| compound | space group | case | functional | remark | result | experiment |
|---|---|---|---|---|---|---|
| Zr3PtPd2Zn3 | P-62m | - | PET-OMat-S (machine-learned potential) | without LO-TO splitting | ω_max(Γ) 200 cm-1 | - |
| TaW | P-1 | (010) slab, 10.5-Å-thick slab | PET-OMat-S (machine-learned potential) | - | γ_surf 3.11 J/m² | - |
| A15 Ti3Ir | Pm-3n | Ta substituting for Ti, 1 in 24 | PET-OMat-S (machine-learned potential) | - | substitutional energy 0.12 eV | - |
| Hf2ZrSiC4 | P3m1 | (11-20) surface, 3.5 Å film | HSE12s | - | calculated min. direct gap 1.528 eV | - |
| ordered BiSbS0.5Te2.5 | Cm | free-standing 2D crystal, 2L | r²SCAN+D3(BJ) | - | hole effective mass (harmonic mean over directions) 0.730 m_0 | - |
| La9Co2Sn3 | P-3m1 | neutral Sn vacancy (site 1 of 2), 28-atom supercell | r²SCAN | - | DOS near E_F (about ±0.4 eV) 0.992 states/eV per atom | - |
| HfGe | Fm-3m | neutral Ge vacancy, 32-atom supercell | r²SCAN | - | DOS near E_F (about ±0.4 eV) 0.276 states/eV per atom | - |
| Ta3Bi2S6 | P63/mcm | neutral He interstitial, 44-atom cell | HSE06 | - | DOS near E_F (about ±0.4 eV) 0.302 states/eV per atom | - |
| scheelite-type LuVO4 | I41/a | - | HSE06 | - | calculated width of the largest electronic gap close to E_F 4.154 eV; calculated energy gap between occupied and unoccupied states 4.154 eV | LuVO4 (I41/amd): band gap = 3.79 eV (normal-incidence reflectance maximum) |
| SnPo | F-43m | (110) slab, 12.7-Å-thick slab | r²SCAN | - | valence band maximum below the vacuum level 4.71 eV | - |
| MgZn3O4 | Cmcm | (110) surface, 11.0 Å film | r²SCAN+rVV10 | - | calculated E_gap 1.91 eV | Mg0.25Zn0.75O (alloy, wurtzite, P63mc): band gap = 3.8 eV (film, 300 K, optical absorption) |
| V8Pt | I4/mmm | (101) surface, 11.4 Å film | HSE06 | doubtful: it includes the strain energy of another functional's geometry | γ_surf 2.81 J/m² | - |
| Sc6MoAs2 | P-62m | (10-10) slab, 6.3-Å-thick slab | PET-OMAD-S (machine-learned potential) | - | γ_surf 1.08 J/m² | - |
| La5YAg4 | P4/mmm | - | PBEsol | - | DOS near E_F (about ±0.2 eV) 1.210 states/eV per atom; Hill shear modulus 15.53 GPa; Young's modulus (Voigt–Reuss–Hill average) 42.19 GPa; stiffness matrix element C11 64.26 GPa; stiffness matrix element C12 41.15 GPa; stiffness matrix element C13 44.85 GPa | - |
| ordered Mg0.4Cd0.6Se0.4Te0.6 | Imm2 | (100) slab, 4.5-Å-thick slab | HISS | - | calculated E_gap 3.04 eV | - |
| Cs2PbCl2At2 | I4/mmm | (100) slab, 11.3-Å-thick slab | HSE06 | - | valence band maximum below the vacuum level 5.69 eV | - |